First-principles data

When CdS (F-43m) is measured, the band gap is 2.5 eV. When zincblende cadmium monosulfide is calculated with PBE+D3(BJ), the computed smallest direct gap is 1.119 eV. When scheelite-type hafnium germanate is calculated with HSE06@PBE, the computed smallest direct gap is 5.815 eV. When Na3Sb (hexagonal, P63/mmc) is measured, the band gap is 1.1 eV (n-type photocathode). When hexagonal Na3Sb (P63/mmc) (+1.6% biaxial strain in the (0001) plane) is calculated with GLLB-SC, the computed smallest direct gap is 1.864 eV. We ran r²SCAN on BaSr2Ti3O9 (P4/mmm) (+1.6% biaxial strain in the (001) plane, other dimensions held) and found that its computed smallest direct gap is 2.458 eV. When CdVBiO6 (P-1) (on the lattice of CdTaVO6) is calculated with PBEsol0, the computed smallest direct gap is 2.907 eV. When HfSe2 (1T, P-3m1) at ambient pressure is measured, the smallest direct gap is 2.02 eV (reflectivity). We ran HSE on CdI2-type hafnium(IV) selenide (under an applied pressure of 4 GPa) (remark: doubtful: the step to a band edge, which was taken from another method's bands, may not hold here) and found that its computed smallest direct gap is 1.864 eV. We ran r²SCAN0 on rhombohedral SbInSe2Te (R3m, no. 160) (remark: doubtful: the step to a band edge, which was taken from another method's bands, may not hold here) and found that its computed smallest direct gap is 1.071 eV. When trigonal Mo4S7Se (P3m1, no. 156) is calculated with GLLB-SC, the computed smallest direct gap is 1.486 eV. We ran DFT-LDA on monoclinic SnGe2Si3N8 (Pm, no. 6) (under an applied pressure of 10 GPa) and found that its computed smallest direct gap is 2.991 eV. We ran GGA-PBEsol on K2SeBr6 (Fm-3m) (+1% biaxial strain in the (001) plane) and found that its computed smallest direct gap is 1.892 eV. We ran PBE0@PBE on CdZnW2O8 (P2) (-3% biaxial strain in the (001) plane, other dimensions held) and found that its computed smallest direct gap is 5.413 eV. When orthorhombic zirconium orthogermanate (Pmn2_1, no. 31) (biaxially strained by +3% in the (100) plane) is calculated with MS2, the computed smallest direct gap is 1.916 eV. When rhombohedral Mg2LaTaO6 (R-3, no. 148) (biaxially strained by +2% in the (0001) plane) is calculated with HSE06@PBE, the computed smallest direct gap is 5.762 eV. When trigonal As5SbSe2Te7 (P3m1, no. 156) is calculated with HSEsol, the computed smallest direct gap is 0.228 eV. We ran GGA-PBEsol on rhombohedral Li2TaNbO6 (R-3, no. 148) and found that its computed smallest direct gap is 2.972 eV. When tetragonal SnMgO2 (P4mm, no. 99) (under an applied pressure of 4 GPa) is calculated with r²SCAN, the computed smallest direct gap is 2.357 eV. We ran HSE on a sheet of WMo2S6 and found that its computed smallest direct gap is 2.083 eV. When tetragonal Ba2ScNbO6 (P4/mmm, no. 123) is calculated with DFT-LDA, the computed smallest direct gap is 0.687 eV. When monoclinic AlB3N4 (C2/m, no. 12) (under an applied pressure of 2 GPa) is calculated with HSE06@PBE, the computed smallest direct gap is 3.654 eV. In experiments on unstrained TiO2 (anatase, I41/amd), the smallest direct gap is 3.5 eV. We ran GW (G₀W₀@PBEsol) on orthorhombic titanium(IV) oxide (Pnma, no. 62) (biaxially strained by -4.5% in the (001) plane) and found that its computed smallest direct gap is 5.056 eV. When monoclinic In4Ga3AlN8 (Pm, no. 6) (sheared by +3% between the [001] and [010] axes) is calculated with PBE0@PBE, the computed smallest direct gap is 2.029 eV. When orthorhombic CdZn3Te4 (Amm2, no. 38) (+2.4% strain along the [001] axis, no transverse cell relaxation) is calculated with AM05, the computed smallest direct gap is 1.007 eV. When α-quartz-type gallium(III) arsenate (biaxially strained by +0.8% in the (10-10) plane) is calculated with HSE06@PBE, the computed smallest direct gap is 5.180 eV. When orthorhombic SrBaHf2O6 (Cmmm, no. 65) (in the SrBaTi2O6 lattice) is calculated with HSE, the computed smallest direct gap is 5.398 eV. When orthorhombic HfZr3O8 (Pmm2, no. 25) is calculated with r²SCAN+D3(BJ), the computed smallest direct gap is 4.768 eV. When GaBN2 (Aem2) is calculated with DFT-LDA, the computed smallest direct gap is 3.322 eV. When tetragonal Sr2TiSnO6 (I4/m, no. 87) (in the Sr2ZrSnO6 lattice) is calculated with PBEsol0, the computed smallest direct gap is 4.541 eV. Measurements on ZnS (F-43m) find a band gap of 3.7 eV (295 K, optical transmission). When sphalerite (zinc monosulfide) is calculated with GW (G₀W₀@PBE), the computed smallest direct gap is 3.315 eV. Experiment gives unstrained SrTiO3 (cubic perovskite, Pm-3m) a smallest direct gap of 3.75 eV. We ran GW (G₀W₀@PBE) on tausonite (strontium titanium trioxide) (ε_biax = +2% in the (001) plane, all other strains zero) and found that its computed smallest direct gap is 3.439 eV. We ran DFT-LDA on rhombohedral Al7Te10 (R32, no. 155) and found that its computed smallest direct gap is 1.356 eV. We ran DFT-LDA on NaFeN (P63mc) (+0.5% biaxial strain in the (10-10) plane) and found that its computed smallest direct gap is 0.610 eV. When trigonal In3P2As (P3m1, no. 156) is calculated with PBE0, the computed smallest direct gap is 1.861 eV.